Calculated properties

1. Ti₂WAl₉ (space group P4/mmm, No. 123): GGA-PBEsol lattice constant a 3.959 Å, unit-cell parameter c 11.70 Å, theoretical density 4.731 g cm⁻³, average nearest-neighbor distance 2.757 Å, minimum first-shell coordination distance d_min of Al 2.735 Å, maximum first-shell bond length around aluminum 2.824 Å
2. CuGe2Zn3O6 (space group P4mm), at 1.5 GPa: rev-vdW-DF2 lattice constant a 3.850 Å, unit-cell parameter c 10.91 Å, theoretical density 5.144 g cm⁻³, average nearest-neighbor distance 2.026 Å, minimum first-shell coordination distance d_min of O 1.957 Å, maximum first-shell bond length around oxygen 2.153 Å
3. ordered WS₁.₅Te₀.₅ (space group P3m1, No. 156), +1% uniaxial strain along [1-100]: rev-vdW-DF2 lattice constant a 3.279 Å, unit-cell parameter c 12.79 Å, theoretical density 8.296 g cm⁻³, average nearest-neighbor distance 2.477 Å, minimum first-shell coordination distance d_min of Te 2.715 Å, maximum first-shell bond length around tellurium 2.722 Å
4. Gd₂PtAl₆Si₄ (space group R3̄m, No. 166): PBE+U lattice constant a 4.172 Å, unit-cell parameter c 51.28 Å [lab value: a = 4.162, c = 51.048 Å (293 K, diffraction)]
5. fluorite cadmium(II) fluoride, -1% biaxial strain in the (111) plane: GGA-PBE lattice constant a 5.482 Å, theoretical density 6.066 g cm⁻³, average nearest-neighbor distance 2.363 Å, minimum first-shell coordination distance d_min of Cd 2.363 Å, maximum first-shell bond length around cadmium 2.406 Å, (111) out-of-plane strain 1.472 % [lab value: unstrained CdF2 (Fm-3m): density 6.33 g/cm³ (298 K); unstrained CdF2 (cF12, Fm-3m): a = 5.39 Å]
6. LaYSc₂O₆ (space group P3̄m1, No. 164): r²SCAN lattice constant a 3.665 Å, unit-cell parameter c 12.32 Å, theoretical density 4.793 g cm⁻³, average nearest-neighbor distance 2.118 Å
7. Li₄NH (lithium nitride hydride) (space group I4₁/a, No. 88): GGA-PBEsol lattice constant a 4.811 Å, unit-cell parameter c 9.812 Å, theoretical density 1.251 g cm⁻³, average nearest-neighbor distance 1.926 Å, minimum first-shell coordination distance d_min of Li 1.910 Å, maximum first-shell bond length around lithium 2.170 Å [lab value: a = 4.886, c = 9.918 Å (tetragonal low-temperature phase, 298 K, powder XRD)]
8. OsAl2 (space group I4/mmm), +0.8% biaxial strain in the (001) plane: GGA-PBE lattice constant a 3.209 Å, unit-cell parameter c 8.291 Å, theoretical density 9.497 g cm⁻³, average nearest-neighbor distance 2.638 Å, minimum first-shell coordination distance d_min of Os 2.638 Å, maximum first-shell bond length around osmium 3.209 Å [lab value: unstrained OsAl2 (MoSi2 type, I4/mmm): a = 3.162, c = 8.302 Å]
9. V2SSe2 (space group P-3m1), at 4 GPa: PBE+D3(BJ) lattice constant a 3.182 Å, unit-cell parameter c 9.902 Å, theoretical density 5.583 g cm⁻³, average nearest-neighbor distance 2.227 Å, minimum first-shell coordination distance d_min of S 2.120 Å, maximum first-shell bond length around sulfur 2.120 Å
10. NiCu₂Al (space group P2/m, No. 10), +1% biaxial strain in the (001) plane: GGA-PBE lattice constant a 4.271 Å, b lattice parameter 2.757 Å, unit-cell parameter c 4.339 Å, theoretical density 7.175 g cm⁻³, average nearest-neighbor distance 2.542 Å, minimum first-shell coordination distance d_min of Ni 2.542 Å
11. CoNiZnSn (space group P4mm, No. 99), +2.4% biaxial strain in the (001) plane: GGA-PBE lattice constant a 3.181 Å, unit-cell parameter c 5.609 Å, theoretical density 8.826 g cm⁻³, average nearest-neighbor distance 2.630 Å, minimum first-shell coordination distance d_min of Zn 2.614 Å, maximum first-shell bond length around zinc 3.181 Å
12. Y3BiO4Se2 (space group Amm2), +0.5% biaxial strain in the (010) plane: r²SCAN lattice constant a 5.452 Å, b lattice parameter 5.414 Å, unit-cell parameter c 12.17 Å, theoretical density 6.452 g cm⁻³, average nearest-neighbor distance 2.437 Å, minimum first-shell coordination distance d_min of Y 2.228 Å
13. ordered InP₀.₈As₀.₂ (space group I4̄, No. 82): GGA-PBE lattice constant a 9.471 Å, unit-cell parameter c 5.991 Å, theoretical density 4.777 g cm⁻³, average nearest-neighbor distance 2.584 Å, minimum first-shell coordination distance d_min of In 2.576 Å, maximum first-shell bond length around indium 2.655 Å
14. LaMnSi (space group P4/nmm, No. 129), spins alternating (001) planes: GGA-PBEsol lattice constant a 3.979 Å, unit-cell parameter c 7.511 Å, theoretical density 6.197 g cm⁻³, average nearest-neighbor distance 2.598 Å [lab value: LaMnSi (P4/nmm): a = 4.181 Å]
15. VNbO₄ (space group I4̄m2, No. 119), no spin: GGA-PBEsol lattice constant a 3.901 Å, unit-cell parameter c 8.544 Å, theoretical density 5.310 g cm⁻³, average nearest-neighbor distance 1.953 Å
16. HfMoN₂ (space group P6̄m2, No. 187): GGA-PBEsol lattice constant a 2.928 Å, unit-cell parameter c 5.766 Å, theoretical density 11.73 g cm⁻³, average nearest-neighbor distance 2.189 Å